Na3Ca3InP4 (P63mc): theory against experiment

Volume: expt.: 24.64 Å³/atom (200 K, diffraction) | calculated: r2SCAN 24.47 Å³/atom
Lattice constant c: expt.: 7.148 Å (200 K, diffraction) | calculated: r2SCAN 7.104 Å
Lattice constant a: expt.: 9.358 Å (200 K, diffraction) | calculated: r2SCAN 9.355 Å